DFT results

compound  symmetry  system  theory  remark  result  observed
Ta11RuSi24 (tantalum ruthenium silicide)  C2, No. 5  -  DFT-PBEsol  -  magnetic moment per atom 0.00 μB/atom  -
SrV2O5 (strontium vanadium oxide)  Pmmn, No. 59  (111) slab  r2SCAN+rVV10  -  surface energy 1.02 J m⁻²  -
Zr3GeO8(001) surface  I-42m, No. 121  -  G0W0@r2SCAN, with the vacuum from r2SCAN  -  G0W0 electron affinity of the most stable surface 2.87 eV; ionisation potential of the most stable crystal face from one-shot GW 9.02 eV  -
Nb5B6 (niobium boride)  Cmmm, No. 65  (081) slab  DFT-r2SCAN  -  work function φ 4.50 eV  -
Zn2HgSe2S  Cmc2_1, No. 36  -  r2SCAN+rVV10  -  bulk elastic modulus 66 GPa  -
vanadium(III) oxychloride (VOCl)  Pmmn, No. 59  -  DFT-r2SCAN  -  ΔE_f -2.22 eV per atom  formation enthalpy -607 kJ/mol (298.15 K)
ScAlCO  P63mc  -  r2SCAN+rVV10  -  ΔE_f -1.97 eV per atom  -
Gd3AlTa12O36 (gadolinium aluminum tantalum oxide)  Cm, No. 8  -  DFT-r2SCAN  the magnetic order is undecided  maximum local moment m_max 6.89 μ_B; μ_0M 0.13 T; energy gain of the FM state over the most stable alternative spin configuration 0.0 meV per magnetic atom  -
ReGe53 (rhenium germanide)  F-43m, No. 216  -  DFT-r2SCAN  -  magnetic moment per atom 0.02 μB/atom  -
alpha-PbO2-type GeO2  Pbcn  -  DFT-PBEsol  -  average volume per atom 9.2 Å³/atom  GeO2 (P42/mnm): volume 9.26 Å³/atom (diffraction)
NdGaSb2 (neodymium gallium antimonide)  I-42d, No. 122  -  r2SCANh  4f moments left out  magnetic moment per atom 0.00 μB/atom  -
RuTe7Se32  P1, No. 1  -  DFT-HSE06  -  calculated direct band gap 0.94 eV  -